Calculated properties

compound	space group	system	theory	remark	result	experiment
Nb₂O₅	Pmm2	-	DFT-PBEsol	-	crystal density 5.118 g/cc; average nearest-neighbor distance 1.917 Å; a-axis length 3.809 Å; lattice parameter b 7.319 Å; lattice parameter c 6.188 Å; d_avg (Nb site to first-shell neighbours) 1.995 Å	Nb2O5 (monoclinic): density = 4.6 g/cm³
AlRuMnTa	F4̄3m	ε_biax = -0.5% in the (001) plane	DFT (LDA)	-	crystal density 11.32 g/cc; average nearest-neighbor distance 2.588 Å; shortest Mn nearest-neighbour distance 2.588 Å; distance from Mn to its farthest first-shell neighbor 2.588 Å; εzz (z normal to the (001) plane) 0.478 %	-
TaSbS₅	I4mm	-	DFT-PBE	-	crystal density 2.925 g/cc; average nearest-neighbor distance 2.372 Å; a-axis length 6.151 Å; lattice parameter c 13.89 Å; avg. NN distance at the S site (2 neighbors) 2.597 Å	-
B2 MnPd	Pm3̄m	-	DFT-PBEsol	not the ground state	crystal density 9.269 g/cc; average nearest-neighbor distance 2.658 Å; a-axis length 3.069 Å; avg. NN distance at the Pd site (8 neighbors) 2.658 Å	a = 3.15 Å (diffraction)
Ni₃PdSi₈	Cmmm	-	DFT-PBEsol	-	crystal density 5.098 g/cc; average nearest-neighbor distance 2.349 Å; a-axis length 7.707 Å; lattice parameter b 11.13 Å; lattice parameter c 3.851 Å; avg. NN distance at the Pd site (8 neighbors) 2.448 Å	-
IrScKO₄	I4mm	-	DFT-PBEsol	-	crystal density 6.521 g/cc; average nearest-neighbor distance 1.998 Å; a-axis length 3.845 Å; lattice parameter c 11.72 Å; d_avg (Sc site to first-shell neighbours) 1.922 Å	-
GaScN₂	I4₁/amd	-	DFT-PBEsol	-	crystal density 5.670 g/cc; average nearest-neighbor distance 2.065 Å; a-axis length 4.461 Å; lattice parameter c 8.398 Å; avg. NN distance at the Ga site (6 neighbors) 2.165 Å	-
HfS2	Fd-3m	-	DFT-PBE	-	crystal density 5.766 g/cc; average nearest-neighbor distance 2.554 Å; a-axis length 10.38 Å; avg. NN distance at the Hf site (6 neighbors) 2.554 Å	HfS2 (hexagonal, P-3m1): density = 6.03 g/cm³ (theoretical density)
SbVAs₂I₂	P6̄m2	-	PBE+D3(BJ)	-	crystal density 5.953 g/cc; average nearest-neighbor distance 2.832 Å; a-axis length 3.780 Å; lattice parameter c 12.99 Å; avg. NN distance at the I site (3 neighbors) 3.165 Å	-
NbTa₂CN₂	Cm	-	DFT-PBE	-	crystal density 11.63 g/cc; average nearest-neighbor distance 2.103 Å; a-axis length 10.52 Å; lattice parameter b 5.859 Å; lattice parameter c 5.267 Å; lattice angle β of the conventional cell 119.5 deg	-
Ti4S5TeSe2	Cm	-	DFT (r2SCAN)	-	crystal density 4.082 g/cc; average nearest-neighbor distance 2.453 Å; a-axis length 12.23 Å; lattice parameter b 7.148 Å; lattice parameter c 7.113 Å; lattice angle β of the conventional cell 123.5 deg	-
BiNbK₂O₆	Fm3̄m	-	DFT-PBE	-	crystal density 5.642 g/cc; average nearest-neighbor distance 2.192 Å; a-axis length 8.245 Å; avg. NN distance at the K site (3 neighbors) 2.916 Å	-